Compound & Symmetry & System & Method & Remark & Result & observed \\
\hline
MoCrIr6 & P4/mmm & - & DFT-PBEsol & - & mean atomic volume 14 Å^3/atom & - \\
Cs3H2F & Fmmm & - & DFT-PBEsol & - & mean atomic volume 29 Å^3/atom & - \\
monoclinic ordered Zr₀.₅Ti₀.₅N & C2/m, No. 12 & - & mBEEF & doubtful: it includes the strain energy of another functional's geometry & energy difference ΔE with respect to the C2 ordered configuration -9.177 meV/atom & - \\
Co2Pb5 & R-3m & - & optB88-vdW & - & density of states within about 0.2 eV of the Fermi energy 0.682 states/eV per atom & - \\
monoclinic Cd₃BeS₂Te₂ & Pm, No. 6 & +1.5% biaxial strain in (001), no Poisson relaxation & GLLB-SC & - & calculated minimum direct energy gap 1.065 eV & - \\
hexagonal ordered Ga₀.₅Al₀.₅Se & P6̄m2, No. 187 & -3% biaxial strain in (0001), no Poisson relaxation & rev-vdW-DF2 & - & conduction-band effective mass 0.55 m_e & - \\
1T-NbS₂ & - & under uniaxial strain of +2.4% in the [11̄00] direction & rev-vdW-DF2 & - & mean atomic volume 19 Å^3/atom & - \\
In4GaAsSb4 & Imm2 & -0.8% biaxial strain in the (001) plane & DFT-PBEsol & doubtful & E(ε) − E(0) 0.866 meV/atom & - \\
hexagonal LaYO₃ & P6̄m2, No. 187 & - & DFT-PBEsol & - & hole effective mass (harmonic mean over directions) 1.579 m_e & - \\
SnC2N2S2 & P-1 & - & DFT-HSE06 & - & calculated minimum direct energy gap 3.230 eV & optical gap = 3.37 eV (powder, diffuse reflectance) \\
monoclinic Ir₂SbAsS₂ & P2₁, No. 4 & - & DFT-HSE06 & - & shortest Ir–neighbor distance in the first coordination shell 2.385 angstrom; longest center-to-vertex distance in the Ir coordination polyhedron 2.551 angstrom & - \\
tetragonal Li₂CN₂ & I4/mmm, No. 139 & under biaxial strain of -0.5% in the (001) plane & DFT-PBEsol & - & hole effective mass (harmonic mean over directions) 1.095 m_e; E(ε) − E(0) 0.172 meV/atom; mean in-plane stress σ∥ (positive = tensile) -0.351 GPa & - \\
Zr2Al3 & Fdd2 & -2% biaxial strain in the (001) plane & DFT-r2SCAN & - & longest center-to-vertex distance in the Al coordination polyhedron 3.372 angstrom; lattice strain Δd/d0 of the (001) planes 1.216 % & - \\
monoclinic BaAl₂ZrO₆ & P2₁/c, No. 14 & external pressure of 5 GPa & r2SCAN+rVV10 & - & conduction-band effective mass 0.90 m_e & - \\
tetragonal Sc₃Ag₂ & I4/mmm, No. 139 & - & DFT-r2SCAN & - & mean atomic volume 21 Å^3/atom & - \\
tetragonal NpOI & P4/nmm, No. 129 & - & LDA+U & - & largest on-site spin moment 3.375 μ_B & - \\
monoclinic C₁₂H₁₂S₄ & P2₁/c, No. 14 & external pressure of 2 GPa & rVV10 & doubtful: the cell isn't fully relaxed & mean atomic volume 9 Å^3/atom & C12H12S4 (P21/c) at ambient pressure: volume = 10.66 Å³/atom (296 K, diffraction) \\
NiO & Fm-3m & -0.8% biaxial strain in the (001) plane & revTPSS & not the ground state & mean atomic volume 9 Å^3/atom & unstrained NiO (Fm-3m): volume = 9.12 Å³/atom (diffraction) \\
triclinic C₁₄H₁₆Cu₂N₈S₄ & P1̄, No. 2 & - & r2SCAN+D3(BJ) & - & largest on-site spin moment 0.509 μ_B & - \\
rhombohedral Cd₆S₅Te & R3, No. 146 & external pressure of 1.5 GPa & DFT-HSE06 & - & calculated Eg 2.0 eV & - \\
rhombohedral Hf₃Nb₂O₁₀ & R3̄m, No. 166 & - & DFT-r2SCAN & doubtful: the average over energy may be far from the value at the Fermi level itself, and can even change the other way & density of states within about 0.4 eV of the Fermi energy 0.623 states/eV per atom & - \\
tetragonal Rb₂TeO₂F₄ & I4/m, No. 87 & under uniaxial strain of -2.25% in the [100] direction & SCAN & - & calculated minimum direct energy gap 3.886 eV & - \\
Mn5Ni6Si & Immm & - & DFT-r2SCAN & - & heat of formation -0.3 eV per atom & - \\
rhombohedral BaNbP₂ & R3̄m, No. 166 & - & DFT-PBEsol & - & c13 67.75 GPa; c33 177.4 GPa; c44 80.43 GPa; VRH Poisson's ratio 0.256; longitudinal sound speed in the polycrystalline material 5.326 km s⁻¹; polycrystalline shear wave velocity 3.050 km s⁻¹ & - \\